HSE06+D3(BJ) predicts that C18H12N4 in No. 2 (at 0.5 GPa) has a calculated E_gap of 2.1 eV.
HSE06 predicts that the barium tantalum chromium oxide Ba3Ta2CrO9 in No. 164 (+2% uniaxial strain along [0001], other dimensions held) has a calculated E_gap of 0.0 eV.
HSE12 gives Pt7Ni5 intermetallic in No. 25 (-2% biaxial strain in the (010) plane) a calculated E_gap of 0.0 eV.
HSE06 predicts that ZrSn2 intermetallic in No. 181 has a calculated E_gap of 0.0 eV.
r2SCAN+D3(BJ) predicts that C16H12N8Se2 in P-1 (at 4.5 GPa) has a calculated E_gap of 1.9 eV.
LDA gives NbW3Se5Te3 in No. 156 (+3% uniaxial strain along [0001]) a calculated E_gap of 0.0 eV.
PBEsol predicts that chalcopyrite CuInS2 in I-42d (+2% uniaxial strain along [100]) has a calculated E_gap of 0.0 eV. When unstrained CuInS2 (I-42d) is measured, the band gap is 1.56 eV (powder, optical transmission).
HSE06 predicts that CaSnCl4 in C2/m (on the lattice of CaSnBr4) has a calculated E_gap of 3.9 eV.
HSE06 gives Zr4PdNi intermetallic in No. 97 a calculated E_gap of 0.0 eV.
LDA predicts that CaMgSi2P4 in I-4 has a calculated E_gap of 1.2 eV.
DSH predicts that PbAg2C2O6 in P-3 (on the lattice of CaAg2C2O6) has a calculated E_gap of 5.3 eV.
DSH predicts that Ca4SeTe3 in No. 65 has a calculated E_gap of 2.6 eV.